{"compound": "HgZnTe2", "space_group": "Pna21", "system": "(100) surface, 3.8 Å film", "method": "HISS", "computed E_gap [eV]": 2.5}
{"compound": "lanthanum copper gold arsenide La₂Cu₃AuAs₄", "space_group": "P4̄m2", "system": "neutral arsenic-on-copper antisite defect (4-fold site), 40-atom supercell, elemental reference states", "method": "vdW-DF2", "remark": "doubtful: it includes the strain energy of another functional's geometry", "defect formation enthalpy ΔH_f [eV]": 2.5}
{"compound": "potassium manganese chloride KMnCl₃", "space_group": "P2₁/m", "system": "(010) surface plane, d_slab = 7.8 Å", "method": "DFT-PBEsol", "remark": "not the ground state", "surface formation energy [J/m2]": 0.1}
{"compound": "intermetallic Ti₂Pt₉In", "space_group": "P4/mmm", "method": "DFT-PBEsol", "computed E_gap [eV]": 0.0}
{"compound": "intermetallic Sr₃Ag₂In₉", "space_group": "C2/m", "system": "neutral indium self-interstitial, cell size N_atoms = 28", "method": "DFT-PBEsol", "D(E) averaged from about 0.4 eV below to about 0.4 eV above E_F [states/eV per atom]": 0.349}
{"compound": "intermetallic Ta₂NbMo₃", "space_group": "P4/mmm", "system": "neutral molybdenum-on-niobium antisite defect, cell size N_atoms = 24", "method": "DFT-HSE06", "D(E) averaged from about 0.4 eV below to about 0.4 eV above E_F [states/eV per atom]": 0.586}
{"compound": "intermetallic TiNb₂Ru₃", "space_group": "P3̄m1", "system": "(112̄0) surface plane, d_slab = 6.6 Å", "method": "SevenNet-l3i5 (machine-learned potential)", "surface formation energy [J/m2]": 1.6}
{"compound": "BaSbSe2F", "space_group": "P21/c", "method": "PBEsol+D3(BJ)", "remark": "doubtful: it includes the strain energy of another functional's geometry", "ΔE_f [eV/atom]": -1.7}
{"compound": "sodium oxide NaO", "space_group": "Cmce", "system": "(110) surface plane, d_slab = 6.4 Å", "method": "PBEsol+D3", "remark": "doubtful: it includes the strain energy of another functional's geometry", "surface formation energy [J/m2]": 0.8}
{"compound": "Cs3CuF6", "space_group": "P-1", "system": "neutral Cs vacancy (8-fold site), 30-atom cell, from the pure elements", "method": "DFT-r2SCAN", "defect formation enthalpy ΔH_f [eV]": 5.6}
{"compound": "InSc₄C₂S", "space_group": "P6̄m2", "system": "silicon at the indium position, 1/4 substitution", "method": "r2SCAN+SOC", "D(E) averaged from about 0.4 eV below to about 0.4 eV above E_F [states/eV per atom]": 0.263}
{"compound": "Cu3Nb2O8", "space_group": "P-1", "expt.": "a = 5.183, b = 5.483, c = 6.012 Å (300 K, synchrotron powder XRD, on the paper's own axes)", "method": "DFT-HSE06", "remark": "not the ground state", "lattice parameter a [Å]": 5.188, "lattice constant b [Å]": 5.453, "length of lattice vector c [Å]": 6.085, "mass density [g/cm3]": 5.544, "average nearest-neighbour interatomic distance [Å]": 1.895, "average distance between Nb and its 6 nearest neighbours [Å]": 2.012}